Crystal & Symmetry & Case & Functional & Remark & Cell volume per atom [Å3/atom] & measured \\
\hline
tetragonal O$_{2}$Zr & - & +3% isotropic strain within the (001) plane & rigid-ion Morse (force field) & doubtful & 11.6 & unstrained O2Zr (P42/nmc): volume 11.16 Å³/atom (diffraction) \\
Ti2AlC MAX phase & P63/mmc & +1.5% biaxial strain in the (0001) plane & r²SCAN & - & 14.2 & - \\
tetragonal ordered AgIn$_{0.5}$Ga$_{0.5}$ & P4/mmm, No. 123 & - & GGA-PBEsol & - & 18.2 & - \\
cubic Al$_{3}$BN$_{4}$ & P$\bar{4}$3m, No. 215 & - & DFT-LDA & - & 9.0 & - \\
TaSbS2 & P-6m2 & - & r²SCAN & - & 20.9 & - \\
matlockite-type BrFSr & - & - & PET-OMAD-S (machine-learned potential) & - & 21.2 & - \\
tr3-CaSi$_{2}$ & - & - & r²SCAN & - & 22.4 & CaSi2 (P-3m1): volume 22.25 Å³/atom (diffraction) \\
fluorite CaF$_{2}$ & - & - & PBEsol+D3(BJ) & - & 13.0 & volume 13.59 Å³/atom (298 K, diffraction) \\
rock-salt LaTe & Fm$\bar{3}$m, No. 225 & - & GGA-PBEsol & - & 32.6 & volume 33.11 Å³/atom (diffraction) \\
hexagonal CdSe & - & - & r²SCAN & - & 29.0 & volume 28.05 Å³/atom (diffraction) \\
monoclinic Mg$_{3}$Sb$_{2}$ & C2/m, No. 12 & - & GGA-PBE & - & 26.4 & Mg3Sb2 (P-3m1): volume 26.18 Å³/atom (diffraction) \\
pyrite-type MgTe$_{2}$ & - & - & PET-OMAD-S (machine-learned potential) & - & 28.6 & volume 28.89 Å³/atom (diffraction) \\
trigonal C$_{3}$Si$_{2}$Ti & P3m1, No. 156 & +1.5% isotropic strain within the (0001) plane & DFT-LDA & - & 11.1 & - \\
tetragonal GeTaW & I4mm, No. 107 & - & SevenNet-l3i5 (machine-learned potential) & - & 16.4 & - \\
trigonal GaN$_{3}$ScY & P3m1, No. 156 & -2.25% isotropic strain within the (0001) plane & GGA-PBEsol & - & 11.2 & - \\
tetragonal InNa$_{2}$ & I4/mcm, No. 140 & - & PBEsol+D3(BJ) & - & 28.7 & - \\
rhombohedral NaSe$_{2}$Y & R$\bar{3}$m, No. 166 & -2.4% isotropic strain within the (0001) plane & PET-OMAD-S (machine-learned potential) & - & 24.2 & - \\
trigonal AlB$_{2}$N$_{2}$P & P3m1, No. 156 & -1% isotropic strain within the (0001) plane & r²SCAN & - & 9.4 & - \\
β-AlLi & Fd$\bar{3}$m, No. 227 & -2% uniaxial deformation along [110] & GGA-PBEsol & - & 15.6 & - \\
orthorhombic BNi & Cmcm, No. 63 & -3.6% isotropic strain within the (100) plane & AM05 & - & 7.6 & unstrained BNi (Cmcm): volume 8.02 Å³/atom (diffraction) \\
antiperovskite NSbSr$_{3}$ & - & - & LAK & - & 28.7 & - \\
cubic SZn & - & -1% uniaxial deformation along [110] & Stillinger-Weber (force field) & - & 19.7 & unstrained SZn (F-43m): volume 19.78 Å³/atom (diffraction) \\
tetragonal CaNi$_{2}$Si$_{2}$ & I4/mmm, No. 139 & - & PET-OMAD-S (machine-learned potential) & - & 14.9 & - \\
Cu & Fm-3m & at 16 GPa & MACE-MPA-0 (machine-learned potential) & - & 10.9 & Cu (Fm-3m) at ambient pressure: volume 11.81 Å³/atom (diffraction) \\